First-principles data

WMoSe2Te2, neutral Te vacancy in a sheet, 36-atom cell by r²SCAN (remark: doubtful) → electron affinity (EA) 4.19 eV
ordered Ge$_{0.375}$Si$_{0.625}$ (No. 121), substitutional Al impurity at the Ge site (site 1 of 2), 1 in 24 by PET-MAD-S 1.6 (machine-learned potential) → substitution energy E$_{sub}$ 0.48 eV
Y$_{3}$AuZn$_{2}$ (No. 164), (11-20) surface plane, 5.0 Å film by HSE06 → DOS within ~0.2 eV of E$_{F}$ 0.878 states/eV per atom
Ti2NbC2N (I4mm), neutral Ti vacancy (next to 2 C and 4 N), 30-atom cell, from the pure elements by PBEsol → formation energy 4.86 eV
Ti$_{8}$C$_{3}$N$_{2}$ (No. 12), (110) surface plane, 5.1 Å film by r²SCAN → mean nearest-neighbor separation 2.028 Å, slab thickness between the outermost nuclei 3.524 Å, smallest interatomic separation 1.981 Å
NaBeP (No. 129) by r²SCAN+D4 (remark: doubtful: it includes the strain energy of another functional's geometry) → formation energy -0.56 eV atom⁻¹
Mg9La16Y2 (C2/m), close pair by WC (remark: doubtful: it includes the strain energy of another functional's geometry) → E(pair) − E(isolated defects) -0.006 eV
hexagonal GeO$_{2}$, substitutional Cd impurity at the Ge site, 1 in 9 by r²SCAN → substitution energy E$_{sub}$ 6.68 eV
BaBi$_{2}$F$_{12}$ (No. 2), two-dimensional structure, 2 layers by rVV10 → ionisation energy 10.59 eV
CaCoMnGe$_{2}$ (No. 119), (100) surface plane, 5.9 Å film by r²SCAN (remark: doubtful: it includes the strain energy of another functional's geometry) → E$_{surf}$ 1.40 J/m2
TiTaCo$_{2}$ (No. 123), neutral antisite Ti on the Ta sublattice, 32-atom cell by r²SCAN → avg. 1NN radial relaxation around the defect (+ outward, − inward) -0.002 Å, largest displacement of a host atom 0.018 Å
V$_{9}$Mo$_{2}$ (No. 12), (110) surface plane, 11.9 Å film by r²SCAN → mean nearest-neighbor separation 2.480 Å, slab thickness between the outermost nuclei 10.89 Å, smallest interatomic separation 2.295 Å
Fr$_{2}$NbSeBr$_{5}$ (No. 107), (100) surface plane, 7.6 Å film by HSE06 → ionisation energy 6.73 eV
TaW$_{3}$S$_{7}$Se (No. 6), substitutional Cl impurity at the S site (site 5 of 7), 1 in 28 by r²SCAN+D3(BJ) → unit-cell parameter a 5.583 Å, unit-cell parameter b 3.223 Å, c-axis lattice parameter 12.40 Å, average distance from the impurity site to the 3 nearest atoms 2.495 Å, volume change per atom 0.008 %
Mg2CdHgSeTe3 (Pm) by PBEsol → formation energy -0.59 eV atom⁻¹
Mg$_{2}$NiO$_{3}$ (No. 164), (11-20) surface plane, 8.9 Å film by r²SCAN+rVV10 → electron affinity (EA) 3.44 eV
BaZn$_{2}$Ga$_{6}$ (No. 123), substitutional Al impurity at the Ga site (10-fold site), 1 in 24 by PBEsol (remark: doubtful) → DOS within ~0.4 eV of E$_{F}$ 0.332 states/eV per atom
CsAgSe$_{4}$ (No. 19), neutral vacant Se site (next to 2 Ag and 1 Se), 24-atom cell by SCAN → theoretical largest energy gap near the Fermi level 1.245 eV, theoretical HOMO-LUMO gap 1.245 eV [experiment: undoped CsAgSe4 (P212121): band gap = 1.63 eV (optical diffuse reflectance)]
Rb2Zn3O4 (C2/c), neutral Rb vacancy, 36-atom cell by RS-DDH → theoretical HOMO-LUMO gap 0.000 eV, total spin moment m$_{s}$ of the cell 1 Bohr magnetons, max. atomic spin moment m$_{s}$ 0.146 Bohr magnetons
Sc$_{6}$GeSe$_{2}$S$_{3}$ (No. 12), (010) surface plane, 11.2 Å film by r²SCAN → E$_{surf}$ 0.96 J/m2
Mn$_{2}$IrPtSn$_{2}$ (No. 115) by optB88-vdW (remark: doubtful) → net spin moment 1.16 μB/atom [experiment: MnPt0.5Ir0.5Sn (alloy, cubic half-Heusler, F-43m): saturation moment per atom = 0.9267 μB (5 K, SQUID-VSM isothermal magnetisation)]
Nb$_{3}$Au$_{2}$ (No. 139), substitutional Ru impurity at the Au site, 1 in 10 by PBEsol → DOS within ~0.4 eV of E$_{F}$ 0.710 states/eV per atom
Nb$_{2}$TiSiC$_{4}$ (No. 156), substitutional Bi impurity at the Nb site (site 2 of 2), 1 in 8 by r²SCAN-L (remark: doubtful: it includes the strain energy of another functional's geometry) → substitution energy E$_{sub}$ 3.84 eV
La$_{4}$Ti$_{2}$Zn$_{2}$BiAs$_{3}$O$_{4}$ (No. 42) by HSEsol → theoretical VBM–CBM gap 0.00 eV